{"formula": "AlBe2Ir", "sg": "Fm-3m", "xc": "PBE", "heat of formation [eV per atom]": -0.38}
{"formula": "Ca2MgTl3", "sg": "P-3m1", "case": "wavelength: 555, thickness: 10", "xc": "PBEsol, for the best-conducting or the mean polarisation", "lowest plasmon energy for the most conductive or the average polarisation [eV]": 10.27}
{"formula": "ReSSe", "sg": "P-1", "xc": "HSE06", "calculated minimum direct energy gap [eV]": 1.64, "expt.": "ReSSe (alloy, P-1): optical gap 1.39 eV (exciton peak in optical absorption)"}
{"formula": "Br4Rb2Te", "sg": "P4/mmm", "xc": "r²SCAN+rVV10", "lowest optical phonon frequency at Γ [cm-1]": 47, "max. Gamma-point phonon frequency (incl. LO/TO splitting) [cm-1]": 196}
{"formula": "Fe4ScSi2", "sg": "Pnnm", "case": "spin polarisation off", "xc": "r2SCAN", "heat of formation [eV per atom]": -0.13}
{"formula": "BaZr2SnO6", "sg": "R3m", "xc": "r2SCAN", "high-frequency dielectric constant ε∞ (r2SCAN)": 4.90}
{"formula": "CsRbS", "sg": "P4/nmm", "xc": "DD-RSH-CAM with spin-orbit coupling", "calculated DD-RSH-CAM minimum direct gap minus fundamental gap [eV]": 0.00}
{"formula": "Bi4MgNb2O12", "sg": "Fmm2", "xc": "r²SCAN, of the electrons alone, at long wavelengths", "n": 2.310, "linear birefringence": 0.087}
{"formula": "GaO6SbZn2", "sg": "R3", "xc": "r2SCAN", "magnetization M [μ_B/atom]": 0.00}
{"formula": "KLiS", "sg": "P4/nmm", "case": "gap: G0W0", "xc": "the Bethe-Salpeter equation (on r²SCAN's bands, from G0W0's gap)", "calculated energy of the lowest optically active exciton (with Eg from G0W0) [eV]": 4.86}
{"formula": "Mg6V4As2O21", "sg": "C2/m", "xc": "r2SCAN", "heat of formation [eV per atom]": -2.53}
{"formula": "RaAg2Tl", "sg": "Cmcm", "xc": "r2SCAN", "magnetization M [μ_B/atom]": 0.00}
{"formula": "tellurantimony (Sb2Te3)", "case": "temperature: 600, doping: 20", "xc": "scattering in proportion to the density of states in r²SCAN with spin-orbit coupling", "thermoelectric power for 10²⁰ electrons/cm³ at 600 K assuming a relaxation time inversely proportional to the density of states [μV K⁻¹]": -60, "thermopower at p = 10²⁰ cm⁻³ and T = 600 K with a scattering rate proportional to the density of states [μV K⁻¹]": 97}
{"formula": "Fe3GeTe2", "sg": "P63/mmc", "xc": "r²SCAN+rVV10", "highest Drude plasma frequency along any direction [eV]": 3.68, "squared plasma energy (ħω_p)² of the majority spin channel less that of the minority channel [eV²]": 6.9}
{"formula": "Ca2CdSb2", "sg": "Cmc21", "xc": "HSE06", "calculated minimum direct energy gap [eV]": 1.24, "density [g/cm^3]": 4.81}
{"formula": "RbTlCrO4", "sg": "Pnma", "xc": "r²SCAN+rVV10", "volume [A^3/atom]": 17.4}
{"formula": "KNO3", "sg": "P63/mmc", "xc": "r²SCAN, of the electrons alone, at long wavelengths", "n": 1.437, "linear birefringence": 0.161, "expt.": "KNO3 (Pnma): refractive index 1.335 (at 589 nm, lower of two listed indices); KNO3 (niter, Pnma): size of the birefringence 0.172 (single crystal, at 589 nm)"}
{"formula": "BO4Ta", "sg": "I4_1/a", "xc": "HSE06", "calculated minimum direct energy gap [eV]": 4.91}
{"formula": "Th2Tc3Al", "sg": "P63/mmc", "xc": "r2SCAN", "volume [A^3/atom]": 19.5}
{"formula": "BErO3", "sg": "R-3c", "xc": "r2SCAN", "volume [A^3/atom]": 11.5, "expt.": "BErO3 (C2/c): volume 10.79 Å³/atom (293 K, diffraction)"}
{"formula": "AuCsNi3S2", "sg": "R-3m", "xc": "r2SCAN", "density [g/cm^3]": 5.77, "atomisation energy per atom [eV per atom]": 3.93, "N(EF) [per eV per atom]": 0.462}
{"formula": "AlMo2Nb", "sg": "P4_2/mmc", "xc": "r2SCAN", "width of the hyperbolic energy window [eV]": 0.00, "C* (CIE L*C*h)": 2, "CIELAB lightness": 80, "a*": 2, "CIE b*": -1, "smallest eigenvalue of the plasma frequency tensor [eV]": 2.74}
{"formula": "AuCsSe2", "sg": "P4/mbm", "xc": "r²SCAN+rVV10", "magnetization M [μ_B/atom]": 0.00}
{"formula": "Rb2PtTe2", "sg": "Immm", "xc": "r²SCAN+rVV10", "density [g/cm^3]": 6.01, "energy above the lowest-energy combination of other phases [meV/atom]": -53, "atomisation energy per atom [eV per atom]": 3.50}